Simulation summary

BiSb₃SeTe₅ (space group Cm, monoclinic) by PET-OMAD-S (machine-learned potential) => volume per atom 31 Å3/atom
Li (space group Im-3m) by PBE+D3(BJ) => volume per atom 18 Å3/atom [experimental value: volume = 21.61 Å³/atom (293 K, diffraction)]
MgGeTe₃ (space group Pm, monoclinic) by PET-OMAD-S (machine-learned potential) => volume per atom 29 Å3/atom
ordered Sn₀.₅Ge₀.₅S₀.₅Se₀.₅ (space group Pmc2₁, orthorhombic) by PBEsol => volume per atom 23 Å3/atom
Au₅CuSn₆ (space group R3̄, rhombohedral) by PET-OMAD-S (machine-learned potential) => volume per atom 22 Å3/atom
PbSnSSe (space group R3m, rhombohedral) by PET-OMAD-S (machine-learned potential) => volume per atom 26 Å3/atom
MnNiTe2 (space group P-3m1) by MACE-MPA-0 (machine-learned potential) => volume per atom 21 Å3/atom
Y₄P₃S (space group Pm3̄m, cubic) by SevenNet-0 (machine-learned potential) => volume per atom 22 Å3/atom
ordered Zn₀.₂₅Cd₀.₇₅Te₀.₂₅Se₀.₇₅ (space group R3m, rhombohedral) by LDA => volume per atom 27 Å3/atom
ordered TiSi₀.₅Ge₁.₅ (space group C2, monoclinic) by PBE => volume per atom 16 Å3/atom
NaYS₂ (space group R3̄m, rhombohedral) by PBEsol => volume per atom 22 Å3/atom [experimental value: volume = 22.49 Å³/atom (302 K, diffraction)]
InCo (space group Pm-3m) by PET-OMat-S (machine-learned potential) => volume per atom 15 Å3/atom
CoPd (space group Pmmn, orthorhombic) by MEAM (force field) (remark: doubtful: it relaxed to a cell whose proportions differ from the given one's by over 8%) => volume per atom 13 Å3/atom
GeSi₃C₃Sn (space group R3m, rhombohedral) by MACE-MPA-0 (machine-learned potential) => volume per atom 14 Å3/atom
K₃Sb (space group P6₃/mmc, hexagonal) by MS2 => volume per atom 43 Å3/atom [experimental value: volume = 42.02 Å³/atom (diffraction)]
α-cristobalite-like CO₂ by PET-OMat-S (machine-learned potential) => volume per atom 8 Å3/atom [experimental value: CO2 (Pa-3): volume = 14.82 Å³/atom (150 K, diffraction)]
CaZn5B2N6 (space group I4/mmm) by MACE-MPA-0 (machine-learned potential) => volume per atom 12 Å3/atom
2-MnP₄ (space group P1̄, triclinic) by PBEsol => volume per atom 14 Å3/atom [experimental value: volume = 14.61 Å³/atom (diffraction)]
Gd₄LuSc₃O₁₂ (space group P1̄, triclinic) by PBE => volume per atom 13 Å3/atom
CsCl-type CsH (space group Pm-3m) by PBE => volume per atom 29 Å3/atom [experimental value: CsH (Fm-3m): volume = 32.40 Å³/atom (diffraction)]
tetragonal MoO₂ by SevenNet-l3i5 (machine-learned potential) => volume per atom 12 Å3/atom [experimental value: volume = 11.02 Å³/atom (diffraction)]
Ba₂CaPbGe₄O₁₂ (space group I4/mmm, tetragonal) by MACE-MPA-0 (machine-learned potential) => volume per atom 12 Å3/atom
ordered AlAs₀.₅P₀.₅ (space group P4̄m2, tetragonal) by PBEsol => volume per atom 22 Å3/atom
Al7BSb4As4 (space group Pm) by PBEsol => volume per atom 25 Å3/atom
orthorhombic PdGe by CHGNet 0.3.0 (machine-learned potential) => volume per atom 17 Å3/atom [experimental value: volume = 15.75 Å³/atom (diffraction)]
YRe₂SiC (space group Cmcm, orthorhombic) by revPBE => volume per atom 16 Å3/atom
LiSn₂As₂ (space group R3̄m, rhombohedral) by CHGNet 0.3.0 (machine-learned potential) => volume per atom 25 Å3/atom
Heusler AlV₃ by LDA => volume per atom 13 Å3/atom
ordered CdHf₀.₅Ti₀.₅O₃ (space group R3, rhombohedral) by PBEsol => volume per atom 12 Å3/atom
LaY₃Zr₄O₁₄ (space group R3̄m, rhombohedral) by r2SCAN => volume per atom 13 Å3/atom
ZrGa2-type TiAl₂ by PET-OMAD-S (machine-learned potential) => volume per atom 16 Å3/atom [experimental value: volume = 16.09 Å³/atom (diffraction)]
CoNiCd₂Sb₈ (space group P1̄, triclinic) by WC => volume per atom 24 Å3/atom